Simulation summary

MN15 run on ordered Mg0.25Zn0.75O (space group P-43m, #215), [001] axis strained uniaxially by -3% finished: theoretical minimum direct band gap = 4.738 eV; vs measured: Mg0.25Zn0.75O (alloy, wurtzite, P63mc): band gap 3.8 eV (film, 300 K, optical absorption)
HSE06 run on ordered ZnS0.8Te0.2 (space group P3m1, #156), [1-100] axis strained uniaxially by -2% finished: theoretical minimum direct band gap = 0.952 eV, strain energy per atom = 2.345 meV per atom, σ (uniaxial, tension positive) = -1.724 GPa
HSE06 run on SrCaTe2 (space group R-3m) finished: theoretical minimum direct band gap = 3.385 eV
PBEsol run on rhombohedral Ca3SiO5 (space group R3m, #160), (10-10) biaxial strain, ε_∥ = -3.6%, ε_⊥ = 0 finished: theoretical minimum direct band gap = 3.312 eV
r2SCAN run on MgIn2GeN4 (space group I-42m, #121) finished: theoretical minimum direct band gap = 1.243 eV
HSE06 run on Ba2Ag5SbSe5S (space group Cm, #8) finished: theoretical minimum direct band gap = 1.623 eV, hole effective mass (harmonic mean over directions) = 0.793 m₀
PBEsol run on ordered LiMg0.5Cd0.5N (space group R3m, #160) finished: theoretical minimum direct band gap = 0.459 eV
DD-r2SCANH run on AuAlSe2 (space group I-42d) finished: theoretical minimum direct band gap = 1.270 eV
DD-r2SCANH run on GaScO3 (space group R3c, #161) finished: theoretical minimum direct band gap = 6.802 eV
HSE06+D3(BJ) run on ZrSn2S2Se4 (space group P3m1, #156) finished: theoretical minimum direct band gap = 1.556 eV, hole effective mass (harmonic mean over directions) = 0.613 m₀, Hill-averaged shear modulus G_H = 26.75 GPa, Young's modulus E in the Hill approximation = 66.23 GPa, C11 = 131.2 GPa, C12 = 32.12 GPa
HSE06 run on CsHS (space group I4/m, #87) finished: theoretical minimum direct band gap = 4.616 eV
B3PW91 run on ordered Sc0.6Al0.4N (space group I4/mmm, #139) finished: theoretical minimum direct band gap = 1.749 eV
LDA run on Sn3GeSe4 (space group Pm), -2.25% uniaxial strain along [010] finished: theoretical minimum direct band gap = 0.899 eV
GW (G0W0 from r2SCAN) run on hexagonal diamond Si (space group P63/mmc), +1.5% biaxial strain in the (10-10) plane finished: theoretical minimum direct band gap = 1.727 eV; vs measured: unstrained Si (phase not stated): smallest direct gap 3.4 eV (4.2 K, at the Γ point)
HSE06 run on Li2NaTaS4 (space group P-42m, #111), (001) biaxial strain, ε = +4.5% finished: theoretical minimum direct band gap = 4.382 eV
HSE06 run on ordered Sn0.125Si0.875 (space group P-4m2, #115) finished: theoretical minimum direct band gap = 0.928 eV